Q: What does HSE06+D3 give for C6F8O4 [P-1] (-3% uniaxial strain along [100])?
A: The atomic volume is 12 Å3/atom.

Q: What does PET-MAD-S 1.6+D3(BJ) (machine-learned potential) give for C30H32N2O2 [P-1] (at 4 GPa)?
A: The atomic volume is 7 Å3/atom.
In experiments on C30H32N2O2 (P-1) at ambient pressure, the volume is 9.14 Å³/atom (293 K, diffraction).

Q: What does r2SCAN give for Na₃TaF₈ [C2/c] (+1% (100) biaxial strain)?
A: The atomic volume is 12 Å3/atom.
In the lab, unstrained Na3TaF8 (C2/c) shows a volume of 12.42 Å³/atom (diffraction).

Q: What does r2SCAN-L give for Zr4CrAlN2 [P-6m2] (remark: doubtful)?
A: The atomic volume is 16 Å3/atom.

Task: estimate the LDA result for Nb₃B₄ [Immm].
Answer: atomic volume 10 Å3/atom
Measurements on Nb3B4 (Immm) find a volume of 10.97 Å³/atom (diffraction).

Q: What does HSE06+D3 give for C₁₀H₅Cl₂NO₂ [P1̄]?
A: The atomic volume is 12 Å3/atom.
In experiments on it, the volume is 11.82 Å³/atom (173 K, diffraction).

Task: estimate the r2SCAN result for RhPd8 [I4/mmm] (+1.5% biaxial strain in the (001) plane).
Answer: atomic volume 15 Å3/atom

Task: estimate the HSE06 result for thortveitite-type Sc₂Ge₂O₇ (external pressure of 12 GPa).
Answer: atomic volume 12 Å3/atom

Task: estimate the PET-OMat-S (machine-learned potential) result for V₄Mo₃Cu [P4/mmm].
Answer: atomic volume 14 Å3/atom

Q: What does PBEsol give for ZnAl₄As₄Se [R3m]?
A: The atomic volume is 23 Å3/atom.

Q: What does PBEsol give for brookite (TiO₂) (+0.75% [100] uniaxial strain)?
A: The atomic volume is 11 Å3/atom.
When unstrained TiO2 (Pbca) is measured, the volume is 10.72 Å³/atom (diffraction).

Q: What does PET-MAD-S 1.6 (machine-learned potential) give for cubic LaTiO₃ (external pressure of 4 GPa)?
A: The atomic volume is 12 Å3/atom.
Experimentally, LaTiO3 (Pm-3m) at ambient pressure has a volume of 12.05 Å³/atom (diffraction).

Q: What does LDA give for AgAuAl2O4 [P-6m2]?
A: The atomic volume is 11 Å3/atom.

Task: estimate the EAM (force field) result for Mo₃Co₄Ni₅ [P4/mmm] (-1.5% [110] uniaxial strain) (remark: doubtful).
Answer: atomic volume 12 Å3/atom

Q: What does r2SCAN+rVV10 give for GaBi4Se7 [P-3m1]?
A: The atomic volume is 28 Å3/atom.

Task: estimate the PET-OMat-S (machine-learned potential) result for Co₃Pd₅ [P4/mmm].
Answer: atomic volume 14 Å3/atom